Computed values

Within PBEsol, Zr$_{3}$N (R$\bar{3}$c, No. 167) (remark: without LO-TO splitting) is found to have a top zone-centre optical mode of 517 cm-1. IrCs$_{2}$ClBr$_{5}$ (I4mm, No. 107) was studied in OFR2, where its volume equals 31.7 Å³/atom. Within r2SCAN, In$_{5}$LiCa (P4/mmm, No. 123) is found to have a calculated band-gap energy of 0.00 eV. Within PBEsol+SOC, AlCo$_{2}$Cr (Fm$\bar{3}$m, No. 225) is found to have a DOS near E$_{F}$ (about ±0.2 eV) of 1.024 states/eV per atom, a maximum local spin moment of 1.505 μB and a maximum on-site orbital magnetic moment (absolute value) of 0.014 μB. Within PBEsol+DMFT, SnNi$_{2}$O$_{4}$ (Fd$\bar{3}$m, No. 227) (remark: not the ground state) is found to have a largest long-lived d-shell local moment in the paramagnetic state of 1.868 μB and a largest equal-time local magnetic moment of any d shell of 1.904 μB. calcium ferrite-type In$_{2}$SrO$_{4}$ (under biaxial strain of -2% in the (010) plane) was studied in r2SCAN, where its lattice parameter a equals 9.652 Å, its unit cell dimension b equals 3.322 Å, its c-axis length equals 11.31 Å, its volumetric mass density equals 6.984 g/cc, its average nearest-neighbour interatomic distance equals 2.199 Å and its shortest In nearest-neighbour distance equals 2.113 Å. Experimentally, In2SrO4 (Pnma) has a = 9.809, b = 3.265, c = 11.449 Å (diffraction, on the paper's own axes). GaGd$_{3}$O (Pm$\bar{3}$m, No. 221) (ε = -3.6% along [001], all other strain components zero) was studied in r2SCAN (remark: not the ground state; without LO-TO splitting), where its top zone-centre optical mode equals 449 cm-1. Within PBEsol, PtIrCaSi$_{2}$ (I$\bar{4}$m2, No. 119) is found to have a volume of 16.5 Å³/atom. TiS (I4$_{1}$md, No. 109) was studied in r2SCAN, where its volume equals 14.8 Å³/atom. In the lab, TiS (R-3m) shows a volume of 14.86 Å³/atom (diffraction). Within r2SCAN, MgSiO3 (R3c) (at 4.5 GPa) (remark: without LO-TO splitting) is found to have a top zone-centre optical mode of 880 cm-1. In the lab, MgSiO3 (R-3) at ambient pressure shows a highest zone-centre phonon of 802 cm⁻¹ (powder, 293 K, Raman spectroscopy). CaBa$_{4}$Te$_{5}$ (R$\bar{3}$m, No. 166) was studied in r2SCAN, where its volumetric mass density equals 4.902 g/cc, its average nearest-neighbour interatomic distance equals 3.445 Å, its lattice parameter a equals 4.895 Å, its c-axis length equals 60.11 Å and its average distance from the Ca site to its 6 nearest neighbors equals 3.299 Å. Within r2SCAN+D3(BJ), AlPS$_{3}$ (C2/m, No. 12) is found to have a mean bond length at the S site for 2-fold coordination of 2.253 Å. Within PBEsol, GaAgCsFrF$_{6}$ (F$\bar{4}$3m, No. 216) is found to have a G$_{VRH}$ of 11.51 GPa, an E$_{VRH}$ of 32.06 GPa, a highest phonon frequency at q = 0 for the cell used in the calculation of 489.2 cm-1, a ΔE$_{mix}$ vs. Fm$\bar{3}$m Fr$_{2}$AgGaF$_{6}$ and Fm$\bar{3}$m Cs$_{2}$AgGaF$_{6}$ of 0.684 meV/atom, a Poisson's ratio (Voigt–Reuss–Hill average) of 0.393 and a polycrystalline longitudinal elastic wave velocity v$_{l}$ of 3.215 km/s. Within PET-OMat-S (machine-learned potential), BaCaPBr (R-3m) (remark: doubtful: it relaxed to a cell whose proportions differ from the given one's by over 8%) is found to have a volume of 36.5 Å³/atom. Within PBEsol, MgAl2O4 (Cmcm) is found to have a lowest zone-centre optic mode frequency (negative when imaginary) of 112.1 cm-1, an average κ$_{L}$ at room temperature of 14.75 W/m·K and a mean phonon thermal conductivity κ$_{ph}$ at room temperature, excluding phonon-isotope scattering of 14.91 W/m·K. In the lab, MgAl2O4 (spinel, Fd-3m) shows a thermal conductivity of 14.6 W/(m K) (300 K). Within AM05, Mg3Sc2Fe (P4/mmm) (remark: without LO-TO splitting) is found to have a top zone-centre optical mode of 291 cm-1. Within PBEsol, Cu$_{2}$YLaS$_{4}$ (P$\bar{3}$m1, No. 164) (under biaxial strain of -0.75% in the (11$\bar{2}$0) plane) is found to have a strain energy per atom of 0.998 meV/atom and an average in-plane stress (tensile positive) of -0.791 GPa. Within MACE-MPA-0 (machine-learned potential), wolframite-type MoNiO$_{4}$ (under biaxial strain of -1% in the (010) plane) (remark: not the ground state) is found to have a strain energy per atom of 1.802 meV/atom and an average in-plane stress (tensile positive) of -2.618 GPa. Within r2SCAN, Na5H4F (C2/m) is found to have a CBM effective mass of 0.56 m0. Mg3IrGa3Ge2 (P-62m) was studied in HSE06, where its enthalpy of formation equals -0.35 eV atom⁻¹. MgTaI4 (R-3m) was studied in PBEsol+SOC, where its DOS near E$_{F}$ (about ±0.2 eV) equals 0.407 states/eV per atom. Within LDA, MoNbSe$_{3}$Te (P3m1, No. 156) is found to have a DOS near E$_{F}$ (about ±0.2 eV) of 0.626 states/eV per atom and a maximum local spin moment of 0.000 μB. Within r2SCAN, Cs2AsCl5 (I4mm) (remark: without LO-TO splitting) is found to have a top zone-centre optical mode of 368 cm-1. Within rVV10, BaGaAlSe4 (P4/nbm) (+1.5% biaxial strain in the (001) plane) is found to have a volume of 30.2 Å³/atom. Within EAM (force field), TiNiCuAl (F-43m) (+1% biaxial strain in the (001) plane, other dimensions held) (remark: without LO-TO splitting) is found to have a top zone-centre optical mode of 244 cm-1. Within HSE06, CV$_{2}$ (P$\bar{3}$m1, No. 164) (ε_[11$\bar{2}$0] = +1.2%, uniaxial) (remark: doubtful: the cells may differ in a second way, such as a distortion that only some of them made, so their differences needn't come from the stated change; without LO-TO splitting) is found to have a top zone-centre optical mode of 751 cm-1. Cs2TaSCl5 (I4mm) was studied in r2SCAN, where its volume equals 31.5 Å³/atom. Zr$_{2}$C (P$\bar{3}$m1, No. 164) was studied in HSE06, where its volume equals 17.3 Å³/atom. CuNa$_{5}$Sb$_{2}$ (R$\bar{3}$m, No. 166) was studied in r2SCAN, where its lowest zone-centre optic mode frequency (negative when imaginary) equals 39.34 cm-1, its average κ$_{L}$ at room temperature equals 0.684 W/m·K, its phonon thermal conductivity perpendicular to the c-axis at room temperature equals 0.631 W/m·K and its mean phonon thermal conductivity κ$_{ph}$ at room temperature, excluding phonon-isotope scattering equals 0.684 W/m·K. Ca$_{5}$Se$_{4}$Te (I4/m, No. 87) (under biaxial strain of -1% in the (001) plane) was studied in PBEsol, where its strain energy per atom equals 2.137 meV/atom and its average in-plane stress (tensile positive) equals -1.329 GPa. Within DD-RSH-CAM, Zn$_{3}$HgTe$_{4}$ (P3m1, No. 156) is found to have a calculated direct band gap of 1.459 eV. NbTa$_{2}$V$_{3}$C$_{6}$ (P4mm, No. 99) was studied in SevenNet-0 (machine-learned potential), where its volume equals 10.2 Å³/atom.